Simulation summary

At the vdW-DF-cx level, rutile-type iridium(IV) oxide shows a N(E) within ~0.4 eV of E_F of 0.473 states/eV per atom.
According to LDA, SnGeSSe3 (P21/m) has an average volume per atom of 22.4 Å^3/atom.
At the PBEsol level, monoclinic Au3Ag2CuIn2 (010) (Cm, No. 8) (film thickness 7.5 Å) shows a N(E) within ~0.2 eV of E_F of 0.308 states/eV per atom.
At the bond-order (force field) level, monoclinic ordered Cd0.25Zn0.75Te (Cm, No. 8) shows an average volume per atom of 28.9 Å^3/atom.
At the SevenNet-0 (machine-learned potential) level, tetragonal LaYMg5Cd (P4/mmm, No. 123) shows an enthalpy of formation of -0.14 eV/atom.
At the PBEsol level, a neutral titanium-on-aluminum antisite defect in hexagonal Ti2AlO (P6_3/mmc, No. 194) (relative to the pure elements, supercell of 32 atoms) shows a ΔE_f of 0.35 eV.
At the HSE06 level, HfZr2Ag (P4/mmm) shows a N(E) within ~0.2 eV of E_F of 0.618 states/eV per atom.
At the LDA level, a slab model of the (110) surface of PtAu3 (film thickness ~8 Å, {100}-oriented with respect to the parent cubic axes, Ag in place of the outermost Au) shows a work function Φ of 4.85 eV.
According to LDA, rhombohedral V2CS (11-20) (R-3m, No. 166) (film thickness 6.1 Å) has a magnetic moment per atom of 0.17 Bohr magnetons per atom.
According to LDA, indium-site lead in CrVO4-type indium orthophosphate (substitution level 1/8) has a total magnetization of the cell of 0.927 μB and a maximum site-projected spin moment of 0.241 μB.
According to r2SCAN, gallium-site germanium in trigonal SrGaSiH (P3m1, No. 156) (substitution level 1/9) (remark: doubtful) has a substitutional energy of 1.16 eV.
According to r2SCAN, CaTl2PbBr6 (R3) has a stiffness matrix element C44 of 8.37 GPa, a Poisson's ratio (Voigt–Reuss–Hill average) of 0.373, a longitudinal wave speed c_L in a polycrystal of 2.393 km s⁻¹, a transverse sound velocity v_t of the polycrystalline aggregate of 1.077 km s⁻¹ and a θ_D from elastic constants of 108.5 K.
According to PBEsol, hexagonal MnFe2Co (11-20) (P-6m2, No. 187) (film thickness 6.1 Å) (remark: doubtful) has a surface energy of 3.30 J/m².
At the HSE06 level, Pd substituting for Ru in Ca2RuIr3Si4 (P-4m2) (1 in 4) shows a substitutional energy of -0.21 eV.
At the vdW-DF-cx level, orthorhombic ZrAg4 (001) (Immm, No. 71) (film thickness 7.3 Å) shows a work function Φ of 3.34 eV.
According to PBEsol, P substituting for C in BaNCOI (Pnma) (1 in 8) has a total magnetization of the cell of 1 μB and a maximum site-projected spin moment of 0.175 μB.
At the r2SCAN+D3(BJ) level, monoclinic As2Te2S (C2/m, No. 12) shows an As2Te3–As2S3 mixing energy (C2/m endmembers as reference) of 52.17 meV/atom.
According to r2SCAN-L, a neutral missing silicon atom (next to 1 Mo, 5 Si and 4 W) in tetragonal TaWMoSi6 (I4mm, No. 107) (calculated in a cell of 36 atoms) has a N(E) within ~0.4 eV of E_F of 0.312 states/eV per atom.
According to PBEsol, the (110) surface of PbSn2SSe2 (I4/mmm) (5.9 Å film) has an average distance from each atom to its closest neighbor of 2.676 angstrom, a vertical distance between the film's topmost and bottommost nuclei of 2.867 angstrom and a minimum nearest-neighbour distance of 2.663 angstrom.
According to HSE06, rhombohedral ordered Mg0.75Hg0.25Te0.25Se0.75 (R3m, No. 160) has an enthalpy of formation of -1.05 eV/atom.
At the PBEsol level, monoclinic MgZn2InGaO6 (Pm, No. 6) shows a density ρ of 5.529 g cm⁻³, an average distance from each atom to its closest neighbor of 1.966 angstrom, a cell parameter a of 5.741 angstrom, a lattice parameter b of 3.309 angstrom, a lattice constant c of 13.90 angstrom and a conventional unit-cell parameter β of 97.63 deg.
At the PBEsol level, tetragonal NbAlC (110) (P4/nmm, No. 129) (film thickness 11.1 Å) shows a calculated electronic band gap of 0.00 eV.
At the PET-OMAD-S (machine-learned potential) level, trigonal ordered Mg0.25Zn0.75Se0.75Te0.25 (P3m1, No. 156) shows an average volume per atom of 24.7 Å^3/atom.
According to r2SCAN, nickel-site silver in tetragonal HfNiSi2 (P4/nmm, No. 129) (substitution level 1/8) has a N(E) within ~0.4 eV of E_F of 0.558 states/eV per atom.
At the HISS level, a nanosheet of orthorhombic PdF4 (palladium(IV) fluoride) (Cmce, No. 64) (3 layers thick) (remark: doubtful) shows a conduction band minimum below the vacuum level of 9.97 eV.
At the HSE06 level, a neutral O interstitial in Au2Ag (I4/mmm) (27-atom cell, Ag-rich) (remark: doubtful: it includes the strain energy of another functional's geometry) shows a ΔE_f of 1.40 eV.
According to WC, germanium-site tin in orthorhombic Ag2GeS3 (Cmc2_1, No. 36) (substitution level 1/6) has a calculated max. energy gap near E_F of 0.534 eV and a calculated energy gap between occupied and unoccupied states of 0.534 eV. Experiment gives Ag2GeS3 (Cmc21) an optical gap of 2.04 eV (extrapolated as for an indirect gap, at an unstated temperature, by diffuse reflectance, on a polycrystalline sample).
At the vdW-DF3-opt2 level, ZrRh3Ge2 (P63/mmc) shows a N(E) within ~0.4 eV of E_F of 0.372 states/eV per atom.
According to PET-OMat-S (machine-learned potential), monoclinic ordered Hf0.5Ti0.5S2 (P2_1, No. 4) has an average volume per atom of 19.3 Å^3/atom.
At the rMS-RPBEl level, the (100) surface of Ti4MnBi2 (I4/mcm) (10.4 Å film) (remark: doubtful: it includes the strain energy of another functional's geometry) shows a surface energy of 1.34 J/m².
At the HSE06 level, rhombohedral ordered Cd0.625Zn0.375Se0.75Te0.25 (R3m, No. 160) shows a calculated max. energy gap near E_F of 0.638 eV and a calculated energy gap between occupied and unoccupied states of 0.638 eV.
At the PBEsol level, a neutral missing fluorine atom (site 5 of 5) in triclinic Pd2F5 (P-1, No. 2) (calculated in a cell of 28 atoms) shows a N(E) within ~0.4 eV of E_F of 0.518 states/eV per atom.